Simulation summary

Compound  Symmetry  System  Functional  Remark  Result  experiment
Zr2TaRh9  P-3m1  -  PET-OMat-S (machine-learned potential)  -  G_H 123.9 GPa; Hill-averaged Young's modulus 314.7 GPa; maximum zone-centre phonon frequency ω_max of the modelled cell 225.4 1/cm; enthalpy of mixing ΔH_mix from the Pm-3m end members TaRh3 and ZrRh3 -3.320 meV atom⁻¹; Poisson's ratio (Voigt–Reuss–Hill average) 0.270; longitudinal sound velocity v_l (polycrystalline) 5.788 km/s  -
MgFeF6  No. 148  ε_biax = +0.8% in the (0001) plane  DFT (r2SCAN)  -  maximum atom-resolved spin moment 3.391 Bohr magnetons  -
TaMo3Se7Te  No. 156  at 1.5 gigapascals  rVV10  -  V/N 21.6 Å^3/atom  -
Mo3CuAl2  No. 10  -  PET-OMat-S (machine-learned potential)  -  lowest optical phonon frequency at Γ (imaginary shown as negative) 38.27 1/cm  -
MgCdSn2Sb4  I-4  -  SevenNet-l3i5 (machine-learned potential)  -  V/N 36.1 Å^3/atom  -
rock-salt lead monoselenide  -  -  DFT (PBEsol)  -  V/N 28.4 Å^3/atom  volume 28.45 Å³/atom (120 K, diffraction)
Ba5P4  No. 64  +3% biaxial strain in (001), no Poisson relaxation  DD-r²SCANH  -  computed energy gap 1.84 eV  -
InRh2Si  No. 123  -  hybrid DFT (HSE06)  -  density of states within about 0.2 eV of the Fermi energy 0.208 states/eV per atom; Fermi velocity averaged over the Fermi surface 7.833 10⁵ m/s  -
copper zinc silicon selenide  No. 121  -  DFT (LDA)  -  V/N 20.1 Å^3/atom  -
M-yttrium orthotantalate  No. 15  -  PET-OMAD-S (machine-learned potential)  -  V/N 12.1 Å^3/atom  YTaO4 (P2/c): volume 12.25 Å³/atom (diffraction)
NbNiAg  No. 194  -  hybrid DFT (HSE06)  -  computed energy gap 0.00 eV  -
Na2HgSnCl6  No. 146  -  DFT (PBEsol)  -  V/N 26.3 Å^3/atom  -
Ca2PdPtN2  No. 47  -  DFT (r2SCAN)  -  mass density 6.772 g/cm³; avg. NN distance r_NN 2.112 Å; lattice parameter a 3.750 Å; lattice parameter b 3.854 Å; unit cell dimension c 6.951 Å; average nearest-neighbor distance at the 2-coordinate Pd site 1.927 Å  -
Sn3Si7  I-4m2  at 1.5 GPa  HISS  doubtful  computed lowest direct bandgap 0.226 eV  -
HgZnTe2  P-4m2  +1.5% biaxial strain in the (001) plane  DFT (r2SCAN)  -  (001) out-of-plane strain -1.876 %  -
In4GaAsSb4  No. 160  at 4.5 gigapascals  v2-sregTM  -  density of states within about 0.2 eV of the Fermi energy 0.029 states/eV per atom  -
MgCuF4  No. 14  with the lattice vectors of MgAgF4  DFT (LDA)  -  maximum atom-resolved spin moment 0.706 Bohr magnetons  -
LaPtSb  No. 216  -  mBJ  doubtful: the gap is so narrow that the bands may be inverted  hole eff. mass (directional harmonic avg.) 0.073 m0  -
Ge3Si5  No. 215  -  DFT (r2SCAN)  -  enthalpy of formation 0.01 eV atom⁻¹  -
cubic caesium potassium antimonide  -  ε_biax = -3% in the (001) plane  DD-RSH-CAM  -  computed lowest direct bandgap 1.724 eV  CsK2Sb (cubic, AlCu2Mn type, Fm-3m): band gap 1.0 eV (p-type)
ZrTe  P4/nmm  +2.4% biaxial strain in the (001) plane  PET-OMAD-S+D3(BJ) (machine-learned potential)  -  V/N 23.4 Å^3/atom  unstrained ZrTe (P-6m2): volume 23.63 Å³/atom (diffraction)
CoFe  R-3m  -  DFT (PBEsol)  -  mass density 8.680 g/cm³; avg. NN distance r_NN 2.425 Å; average distance between Co and its 12 nearest neighbours 2.550 Å  CoFe (wairauite, Pm-3m): density 8.2 g/cm³
Co2In3  No. 164  -  HISS  -  computed energy gap 0.00 eV  -
Cu3AsTe2Se2  No. 5  uniaxially strained by +3% along [001], zero transverse strain  DFT (PBEsol)  -  computed energy gap 0.00 eV  -
Ta2Pt3  I4/mmm  -  DFT (r2SCAN)  -  computed energy gap 0.00 eV  -
Ba2CoZnN  No. 123  -  SevenNet-l3i5 (machine-learned potential)  -  V/N 24.9 Å^3/atom  -
GaGeO3  No. 162  -  DFT (PBEsol)  -  static ε_r 10.1  -
Be2Mg2STe3  No. 25  -  HISS  -  computed energy gap 2.66 eV  -
CaLa2TiO6  No. 148  -  DFT (r2SCAN)  -  mass density 5.639 g/cm³; avg. NN distance r_NN 2.079 Å; lattice parameter a 5.851 Å; unit cell dimension c 13.76 Å; average nearest-neighbor distance at the 6-coordinate Ti site 1.968 Å  -
CaZn3Te4  No. 6  -  HSEsol+SOC  -  computed energy gap 1.56 eV  -
HfTaIn4  No. 123  ε_biax = +1% in the (001) plane  DFT (PBEsol)  -  V/N 22.1 Å^3/atom  -
scandium orthoniobate  No. 12  with the lattice vectors of AlNbO4  DFT (r2SCAN)  -  avg. NN distance r_NN 1.862 Å; average nearest-neighbor distance at the 6-coordinate Sc site 2.008 Å  -